Computed values

formula & symmetry & theory & remark & formation energy [eV per atom] & observed \\
\hline
ZnSCl & P2₁/m & LDA & doubtful: it includes the strain energy of another functional's geometry & -0.83 & - \\
InS & I4/mcm & PET-OMAD-S (machine-learned potential) & - & -0.45 & InS (Pnnm): formation enthalpy -140 kJ/mol (298 K, thermochemical tables) \\
WMoO₆ & P4cc & PBEsol & - & -2.08 & - \\
w-BN & - & PET-MAD-S 1.6 (machine-learned potential) & - & -1.34 & formation enthalpy -262 kJ/mol, or -1.36 eV/atom (w-BN (wurtzitic), 298 K, derived from measured w-BN to h-BN transformation enthalpy, differential scanning calorimetry) \\
HfZrGe2O8 & Pm & MACE-MPA-0 (machine-learned potential) & - & -2.61 & - \\
In4GaAsSb4 & Cm & PBEsol & - & -0.10 & - \\
Hf₂SC MAX phase & - & LDA & doubtful: it includes the strain energy of another functional's geometry & -1.59 & - \\
LaSc₂AlO₆ & R32 & PBEsol & doubtful: it includes the strain energy of another functional's geometry & -3.23 & - \\
SnSeTe & P6₃mc & vdW-DF-cx & - & -0.12 & - \\
GeWO₅ & Amm2 & RPBE & doubtful: it includes the strain energy of another functional's geometry & -1.52 & - \\
Sn5SiC6 & P31m & r2SCAN & - & 0.55 & - \\
Co2GeSi & P21 & r2SCAN & - & -0.26 & - \\